Within PBEsol, TlO4Cl (F-43m) is found to have a cell volume per atom of 17.9 Å^3/atom. Measurements on it find a volume of 18.36 Å³/atom (diffraction).

α-Ti (P63/mmc) (+0.8% biaxial strain in the (0001) plane) was studied in r2SCAN, where its cell volume per atom equals 17.5 Å^3/atom. When unstrained Ti (P63/mmc) is measured, the volume is 17.66 Å³/atom (diffraction).

Within GW (G0W0@LDA), antifluorite potassium sulphide (uniaxially strained by +2% along [111]) is found to have a computed electronic band gap of 4.09 eV.

Within GW (G0W0@PBEsol), ordered Sc0.5Al0.5N (#156) is found to have a computed electronic band gap of 4.34 eV.